First-principles data

With N12, we obtain for TiPdGe (P-62m) a mean atomic volume of 15.2 A^3/atom. When TiPdGe (P-62m) is measured, the volume is 15.52 Å³/atom (293 K, diffraction). Calculations on RuPtGa2 (Fm-3m, No. 225) with TM yield a mean atomic volume of 13.9 A^3/atom. With PBEsol, we obtain for BeCd3Se2Te2 (Cmm2, No. 35) a mean atomic volume of 27.7 A^3/atom. With r2SCAN, we obtain for Ga2AlPSb2 (P3m1, No. 156) a mean atomic volume of 26.1 A^3/atom. Calculations on Nb2Ni (I4/mcm, No. 140) with HSE06 yield a mean atomic volume of 15.4 A^3/atom. Calculations on NaInO2 (R-3m) with PBEsol yield a mean atomic volume of 12.4 A^3/atom. Calculations on TiNbAu (P4/nmm, No. 129) with PBEsol yield a mean atomic volume of 16.8 A^3/atom. Calculations on Pd9CdIn2 (P-3m1, No. 164) with HSE06 yield a mean atomic volume of 16.0 A^3/atom.